r²SCAN+rVV10 run on InGa2N3 in Imm2, No. 44, temperature: 300 finished: largest principal value of the r2SCAN BTE lattice thermal conductivity tensor at 300 K = 100.21 W/(m·K), r2SCAN-BTE orientationally averaged lattice thermal conductivity at 300 K in the isotopically pure limit = 92.87 W/(m·K), fractional four-phonon contribution to the inverse lifetime of heat-carrying phonons at 300 K from Boltzmann transport theory at the r2SCAN level = 4.4 %, phonon mean-free-path at a normalised accumulated thermal conductivity of 0.5 at 300 K (Peierls–Boltzmann equation, r²SCAN) = 224.4 nm, lattice thermal conductivity along the a axis at 300 K from the Boltzmann transport equation with r2SCAN = 75.21 W/(m·K), BTE-calculated b-direction phonon thermal conductivity κph at 300 K in r2SCAN = 100.21 W/(m·K)
r²SCAN+rVV10 run on tungstenite (tungsten disulfide) in P63/mmc, No. 194, temperature: 300 finished: largest principal value of the r2SCAN BTE lattice thermal conductivity tensor at 300 K = 195.70 W/(m·K), r2SCAN-BTE orientationally averaged lattice thermal conductivity at 300 K in the isotopically pure limit = 173.74 W/(m·K), fractional four-phonon contribution to the inverse lifetime of heat-carrying phonons at 300 K from Boltzmann transport theory at the r2SCAN level = 5.1 %, phonon mean-free-path at a normalised accumulated thermal conductivity of 0.5 at 300 K (Peierls–Boltzmann equation, r²SCAN) = 350.8 nm, lattice thermal conductivity along the a axis at 300 K from the Boltzmann transport equation with r2SCAN = 195.70 W/(m·K), BTE-calculated b-direction phonon thermal conductivity κph at 300 K in r2SCAN = 195.70 W/(m·K); vs experiment: thermal conductivity = 124 W/(m K) (in the basal plane, 295 K)
r2SCAN meta-GGA run on Cs2CuNbTe4 in Fddd, temperature: 300 finished: largest principal value of the r2SCAN BTE lattice thermal conductivity tensor at 300 K = 0.75 W/(m·K), r2SCAN-BTE orientationally averaged lattice thermal conductivity at 300 K in the isotopically pure limit = 0.41 W/(m·K), fractional four-phonon contribution to the inverse lifetime of heat-carrying phonons at 300 K from Boltzmann transport theory at the r2SCAN level = 17.7 %, phonon mean-free-path at a normalised accumulated thermal conductivity of 0.5 at 300 K (Peierls–Boltzmann equation, r²SCAN) = 7.1 nm, lattice thermal conductivity along the a axis at 300 K from the Boltzmann transport equation with r2SCAN = 0.75 W/(m·K), BTE-calculated b-direction phonon thermal conductivity κph at 300 K in r2SCAN = 0.30 W/(m·K)
r2SCAN meta-GGA run on Pt2TiO6 in P-31m, No. 162 finished: largest principal value of the r2SCAN BTE lattice thermal conductivity tensor at 300 K = 33.09 W/(m·K), ratio of lattice thermal conductivity to coefficient of linear thermal expansion at 300 K (r2SCAN) = 5.49 MW/m